Simulation summary

orthorhombic BeMg₃TeS₃ [Amm2, No. 38] by PET-OMAD-S+D3(BJ) (machine-learned potential) => lowest zone-centre optic mode frequency (negative when imaginary) 64.23 cm-1
triclinic C₁₀H₁₈Br₂N₄O₂Sn [P-1, No. 2] by GAM (remark: doubtful: it includes the strain energy of another functional's geometry) => enthalpy of formation -0.32 eV/atom
orthorhombic Ta-Ir-Cd compound Ta₄IrCd₃ [Pmmm, No. 47] by r2SCAN => average volume per atom 17.8 Å³ per atom
BaPtSi [P213] by r2SCAN => N(E) within ~0.4 eV of EF 0.273 states/eV per atom
monoclinic sodium lithium ruthenium selenide (NaLiRu₂Se₆) [C2, No. 5] by revTPSS (remark: doubtful: it includes the strain energy of another functional's geometry) => enthalpy of formation -0.43 eV/atom
LiAlSe2 [Fdd2] by HSE06 (remark: doubtful: a label or description may not fit the structure that was computed) => cell parameter a 8.296 angstrom, length of lattice vector b 8.294 angstrom
PbZnSeTe [P2/m] by SOGGA => average volume per atom 25.0 Å³ per atom
TiW [I41/amd] by MACE-MPA-0 (machine-learned potential) => average volume per atom 16.2 Å³ per atom
tetragonal triuranium silicide [I4/mmm, No. 139], relaxed from C2/m by HSE06 (remark: doubtful: it includes the strain energy of another functional's geometry) => enthalpy of formation -0.28 eV/atom [experimental value: U3Si (I4/mcm): formation enthalpy = -100 kJ/mol, or -0.27 eV/atom (fluorine bomb calorimetry)]
Sr2ZnPAs [Cmc21], at 4 GPa by PET-MAD-S 1.6 (machine-learned potential) => average volume per atom 24.3 Å³ per atom
rhombohedral niobium tungsten selenide (Nb₄WSe₁₀) [R3m, No. 160], under biaxial strain of +3% in the (0001) plane, other dimensions fixed by r2SCAN+rVV10 => N(E) within ~0.4 eV of EF 0.608 states/eV per atom, E(ε) − E(0) 24.22 meV atom⁻¹, average in-plane normal stress (+ tensile, − compressive) 5.704 GPa
orthorhombic La-Ir-Pd compound La₂Ir₃Pd₄ [Fmmm, No. 69] by r2SCAN => N(E) within ~0.2 eV of EF 0.776 states/eV per atom
α-mercury(II) sulfide, shear strain of +4.5% between the [1-100] and [11-20] directions by SCAN0 => calculated E_gap 3.33 eV [experimental value: unstrained HgS (α (cinnabar, hexagonal), P3121): band gap = 2.0 eV]
rhombohedral Ti₂Si₅C₇ [R3m, No. 160], biaxially strained by -1.5% in the (0001) plane by HSE06 => calculated Eg^dir 1.813 eV
orthorhombic Fe-Co-Ni compound FeCoNi₆ [Cmcm, No. 63], biaxially strained by -0.5% in the (010) plane by MACE-MPA-0 (machine-learned potential) => average volume per atom 11.0 Å³ per atom
tetragonal Au-Zn-Al compound Au₄Zn₂Al [I4/mmm, No. 139] by r2SCAN => N(E) within ~0.2 eV of EF 0.276 states/eV per atom
monoclinic Ni₈As₂P [C2/m, No. 12], biaxially strained by -0.8% in the (001) plane by HSE06 => N(E) within ~0.4 eV of EF 0.315 states/eV per atom
tetragonal Y-Cu-Zn-Ga compound Y₂CuZn₄Ga₃ [P-4m2, No. 115] by HISS => N(E) within ~0.2 eV of EF 0.263 states/eV per atom
ScC2 [C2/m] by HSE06 => N(E) within ~0.2 eV of EF 0.066 states/eV per atom
orthorhombic tritungsten carbide [Pnma, No. 62], at the lattice parameters of Cr₃C by r2SCAN => elastic-constant Debye temperature TD 593.7 K
O [P42/mnm] by r2SCAN+D3(BJ) => highest spin magnetic moment among all atomic sites 0.832 μB
tetragonal vanadium digermanide [I4/mmm, No. 139] by PET-OMAD-S (machine-learned potential) => incompressibility 139 GPa
Ag6GeSO8 [I41/amd] by HSE06 => calculated E_gap 0.79 eV
rhombohedral Ba₆Re₂N₆O [R-3, No. 148], biaxially strained by -1.6% in the (0001) plane by PBEsol => average volume per atom 20.9 Å³ per atom
tetragonal gadolinium manganese silicide (GdMnSi) [P4/nmm, No. 129], biaxially strained by +0.5% in the (100) plane by PBEsol => N(E) within ~0.2 eV of EF 0.653 states/eV per atom, spin polarisation in the vicinity of the Fermi level -2.19 %, highest spin magnetic moment among all atomic sites 6.907 μB, E(ε) − E(0) 0.264 meV atom⁻¹, average in-plane normal stress (+ tensile, − compressive) 0.591 GPa
TaNb3As4Se4 [C2] by r2SCAN => N(E) within ~0.4 eV of EF 0.539 states/eV per atom
Cu3AgTiTe4 [I222], -1.6% biaxial strain in the (001) plane by r2SCAN => conduction-band effective mass 0.81 m_0
monoclinic Pd-Ag-Au compound Pd₈AgAu [P2/m, No. 10] by SCAN => calculated E_gap 0.00 eV
orthorhombic VSnS₃Se [Ima2, No. 46], biaxially strained by +2% in the (001) plane by HSE06 (remark: doubtful: the cells may be in different spin or electronic states, so their differences needn't come from the stated change) => net spin moment 0.26 Bohr magnetons per atom
tetragonal Ti-Ru compound Ti₅Ru₃ [P4/mmm, No. 123], biaxially strained by +1.6% in the (100) plane by SCAN => N(E) within ~0.2 eV of EF 0.752 states/eV per atom
tetragonal Mn-Co-Al compound MnCo₂Al₃ [I4/mmm, No. 139] by PET-OMat-S (machine-learned potential) => lowest zone-centre optic mode frequency (negative when imaginary) 155.5 cm-1
beta-cobalt metal by r2SCAN => N(E) within ~0.2 eV of EF 0.649 states/eV per atom, ⟨vF⟩ 5.373 10⁵ m/s, spin polarisation in the vicinity of the Fermi level -61.25 %, Voigt–Reuss–Hill shear modulus 108.9 GPa, Young's modulus (Voigt–Reuss–Hill average) 279.4 GPa, stiffness matrix element C11 290.2 GPa [experimental value: Young's modulus = 199.7 GPa (β (fcc), 298 K), C11 = 225 GPa (298 K); Co (P63/mmc): shear modulus = 75 GPa]